First-principles data

compound	space group	system	functional	remark	result	experimental value
SrPbCuO3	Imm2	at 2.5 GPa	PBEsol	-	cell parameter a 3.473 Å; unit-cell parameter b 3.910 Å; c-axis lattice parameter 12.57 Å; mass per unit volume 7.906 g/cc; average distance from each atom to its closest neighbor 2.118 Å; smallest first-neighbour distance of strontium 2.485 Å	-
AgCrZrS4	P2/m, no. 10	on the lattice of AgCrZrSe4	HSEsol	-	computed band gap 1.73 eV	-
CaF2-type PtGa2	-	on the lattice of PtAl2	PET-OMAD-S (machine-learned potential)	-	isotropic shear modulus μ (Hill approximation) 27.72 GPa; Hill Young's modulus EH 77.83 GPa; elastic stiffness coefficient c11 160.4 GPa; elastic stiffness coefficient c12 122.4 GPa; elastic stiffness coefficient c44 35.70 GPa	-
Ba2SrTi3O9	Cmmm	-0.8% uniaxial strain along [100]	PBEsol	-	volume 12.3 Å³ per atom	-
ordered Cd0.25Zn0.75O	P3m1, no. 156	-	BLYP	-	computed band gap 0.35 eV	Cd0.25Zn0.75O (alloy, P63mc): band gap 2.46 eV (film, near-band-edge luminescence)
ordered PtGe0.5Si0.5	Pmc2_1, no. 26	-	revTPSS	doubtful: it includes the strain energy of another functional's geometry	heat of formation -0.59 eV per atom	-
NaFeF3	Cmcm	-	r2SCAN	-	maximum atom-resolved spin moment 3.716 Bohr magnetons	NaFeF3 (Pnma): ordered moment 4.242 μB (for Fe, powder neutron diffraction)
Y2ScInN4	P2/m	-2.4% biaxial strain in the (001) plane, other dimensions held	PBE	-	CBM effective mass 0.26 m_0	-
NbMo	Cmmm, no. 65	+3% biaxial strain in the (100) plane, other dimensions held	PBEsol	-	DOS within ~0.2 eV of EF 0.706 states/eV per atom; mean Fermi speed 6.907 10⁵ m/s; strain energy 44.48 meV per atom; half-trace of the in-plane stress tensor (compression negative) 14.22 GPa	-
InBNAs	Pmm2	-	LDA	-	heat of formation -0.28 eV per atom	-
Ca2NiWO6	I4/m, no. 87	on the lattice of Sr2NiWO6	PBE	-	magnetic moment per atom 0.20 Bohr magnetons per atom	-
Y3GaN4	P3m1, no. 156	-	PBE	-	volume 16.6 Å³ per atom	-